Calculated properties

Within BEEF-vdW, CuSnBi (#107) (remark: doubtful) is found to have an average v$_{F}$ of 7.988 10⁵ m/s.
ZnSc$_{4}$As$_{4}$S (#160) (-0.5% uniaxial strain along [11-20]) was studied in MACE-MPA-0+D3(BJ) (machine-learned potential), where its E(ε) − E(0) equals -0.097 meV/atom and its uniaxial normal stress (compression negative) equals 0.048 GPa.
Within MACE-MPA-0 (machine-learned potential), YPt3Ge (P4mm) is found to have a B$_{0}$ of 115 GPa.
Within optPBE-vdW, ordered SnHg$_{3}$Se$_{3}$Te$_{0.5}$S$_{0.5}$ (#44) (remark: doubtful: it includes the strain energy of another functional's geometry) is found to have a formation energy per atom of -0.13 eV/atom.
Within rev-vdW-DF2, Zr$_{3}$TeS$_{5}$ (#157) is found to have a formation energy per atom of -1.56 eV/atom.
YSc2Ge4 (Immm) was studied in OFR2, where its theoretical VBM–CBM gap equals 0.00 eV.
BiScO3 (R3m) was studied in GGA-PBEsol, where its formation energy per atom equals -2.35 eV/atom.
Ta$_{5}$C$_{3}$P$_{2}$ (#166) (-1.5% uniaxial strain along [0001]) was studied in r²SCAN, where its mean atomic volume equals 12.8 Å³/atom.
Within r²SCAN, Pd$_{8}$HgGe$_{2}$ (#12) is found to have a crystal density of 11.52 g/cm³, a nearest-neighbor distance averaged over all atoms of 2.504 Å, a unit cell dimension a of 14.47 Å, a length of lattice vector b of 3.979 Å, a unit-cell edge length c of 6.466 Å and an angle β between the conventional lattice vectors a and c of 112.0 °.
VNb3C2N2 (P3m1) was studied in vdW-DF3-opt2, where its formation energy per atom equals -0.79 eV/atom.
ordered Mg$_{0.25}$Hg$_{0.75}$S (#160) (+2.4% biaxial strain in the (0001) plane, other dimensions held) was studied in evGW0@r2SCAN, where its theoretical direct band gap equals 0.698 eV.
dimanganese boride (Mn$_{2}$B) (#140) (at 2 GPa) was studied in PET-OMAD-S (machine-learned potential), where its mean atomic volume equals 8.4 Å³/atom. When Mn2B (I4/mcm) at ambient pressure is measured, the volume is 9.29 Å³/atom (diffraction).